Computed values

Task: estimate the PBEsol result for Mg$_{2}$GeSe$_{4}$ (I$\bar{4}$2m, #121).
Answer: theoretical smallest direct gap 2.099 eV
Experiment gives Mg2GeSe4 (orthorhombic, Pnma) a band gap of 2.02 eV (single crystal).

Task: estimate the optB86b-vdW result for BaHfN$_{2}$ (I$\bar{4}$2d, #122).
Answer: theoretical smallest direct gap 2.227 eV
Experiment gives BaHfN2 (P4/nmm) a smallest direct gap of 2.18 eV (298 K, diffuse reflectance).

Q: What does r2SCAN give for Mg$_{2}$VN$_{3}$ (C2/c, #15) (cell parameters taken from Mg$_{2}$TaN$_{3}$)?
A: The theoretical smallest direct gap is 1.052 eV.

Task: estimate the RS-DDH result for rubidium selenide (Fdd2, #43) (cell parameters taken from Cs$_{2}$Se).
Answer: theoretical smallest direct gap 3.269 eV

Q: What does RS-DDH give for MgGa$_{2}$GeN$_{4}$ (I$\bar{4}$2m, #121)?
A: The theoretical smallest direct gap is 3.731 eV.

Task: estimate the HSE06 result for InAl$_{2}$N$_{3}$ (Imm2, #44).
Answer: theoretical smallest direct gap 3.000 eV

Task: estimate the LDA result for Mg2Zn3S5 (R3m).
Answer: theoretical smallest direct gap 2.368 eV

Q: What does LDA give for rubidium hexabromotellurate (I4/m, #87)?
A: The theoretical smallest direct gap is 2.327 eV.

Q: What does HSE06 give for InBN$_{2}$ (P$\bar{4}$m2, #115) (+1.5% [001] uniaxial strain)?
A: The theoretical smallest direct gap is 1.864 eV.

Task: estimate the RS-DDH result for hexagonal boron nitride (-0.75% [1$\bar{1}$00] uniaxial strain).
Answer: theoretical smallest direct gap 6.835 eV
Measurements on BN (hexagonal (layered), P63/mmc) find a smallest direct gap of 6.42 eV (film, 300 K, photocurrent excitation spectroscopy).

Q: What does HSE06+D3(BJ) give for HfTeHBr (R3m, #160)?
A: The theoretical smallest direct gap is 2.482 eV and the hole mass (harmonic mean over directions) is 0.586 m_e.

Task: estimate the HSE06 result for CsBe$_{4}$P$_{3}$ (P4/mmm, #123).
Answer: theoretical smallest direct gap 1.524 eV

Task: estimate the HISS result for YAlF6 (Fm-3m) (+3% biaxial strain in the (001) plane, other dimensions held).
Answer: theoretical smallest direct gap 10.36 eV, energy relative to the unstrained cell 22.30 meV/atom and mean in-plane stress, positive in tension 7.025 GPa

Q: What does PBEsol give for MgSiSe$_{3}$ (R$\bar{3}$, #148)?
A: The theoretical smallest direct gap is 0.992 eV.

Task: estimate the HSEsol+SOC result for BaHOBr (P63mc).
Answer: theoretical smallest direct gap 5.639 eV

Task: estimate the HSE06 result for Au$_{2}$CdSiS$_{4}$ (Pmn2$_{1}$, #31) (cell parameters taken from Au$_{2}$ZnSiS$_{4}$).
Answer: theoretical smallest direct gap 2.646 eV

Q: What does TM give for Cs$_{2}$Al$_{2}$Sb$_{2}$S (C2/m, #12)?
A: The theoretical smallest direct gap is 1.065 eV.

Task: estimate the GW (G0W0 from PBE) result for LiBaP (P$\bar{6}$m2, #187).
Answer: theoretical smallest direct gap 1.149 eV

Q: What does HSE06+D3(BJ) give for Bi$_{3}$InS$_{6}$ (R3m, #160)?
A: The theoretical smallest direct gap is 1.271 eV, the hole mass (harmonic mean over directions) is 0.524 m_e, the shear modulus (Hill average) is 20.71 GPa, the Young's modulus (Hill average) is 53.74 GPa, the elastic constant C11 is 93.92 GPa and the elastic constant C12 is 49.72 GPa.

Q: What does MVS give for BaSr$_{3}$Sn$_{4}$O$_{12}$ (P4/mmm, #123)?
A: The theoretical smallest direct gap is 3.248 eV.

Q: What does HSE06 give for Au$_{2}$ZnSiS$_{4}$ (Pmn2$_{1}$, #31) (under biaxial strain of -2.4% in the (001) plane) (remark: doubtful: two programs disagree under PBEsol)?
A: The theoretical smallest direct gap is 2.514 eV.

Q: What does GW (G0W0 from HSE06) give for cadmium cyanamide (R$\bar{3}$m, #166) (+1% biaxial (0001) strain at constant perpendicular cell length)?
A: The theoretical smallest direct gap is 4.192 eV.

Q: What does LDA give for TeSeO$_{6}$ (R$\bar{3}$, #148) (+1.2% [0001] uniaxial strain)?
A: The theoretical smallest direct gap is 1.114 eV.

Task: estimate the RS-DDH result for strontium thioaluminate (I422, #97).
Answer: theoretical smallest direct gap 5.648 eV

Q: What does r²SCANh give for LaZr$_{2}$NbO$_{8}$ (I$\bar{4}$, #82)?
A: The theoretical smallest direct gap is 5.081 eV.

Task: estimate the LDA result for BaMg$_{2}$As$_{2}$ (I4/mmm, #139).
Answer: theoretical smallest direct gap 0.767 eV

Q: What does RS-DDH give for BaHgS$_{2}$ (R$\bar{3}$m, #166)?
A: The theoretical smallest direct gap is 4.717 eV.

Q: What does r2SCAN give for Li3TaSe4 (P-43m)?
A: The theoretical smallest direct gap is 3.226 eV.

Q: What does MN12-SX give for Ga$_{2}$Al$_{2}$N$_{3}$P (Pmm2, #25)?
A: The theoretical smallest direct gap is 0.863 eV.

Task: estimate the r²SCAN+D4 result for copper(III) oxide (Fdd2, #43).
Answer: theoretical smallest direct gap 0.421 eV

Task: estimate the AM05 result for Al$_{5}$AsSb$_{4}$ (R3m, #160).
Answer: theoretical smallest direct gap 0.426 eV

Task: estimate the PBE0 result for HfZr$_{2}$S$_{2}$Se$_{4}$ (P3m1, #156) (under biaxial strain of -0.75% in the (0001) plane).
Answer: theoretical smallest direct gap 2.298 eV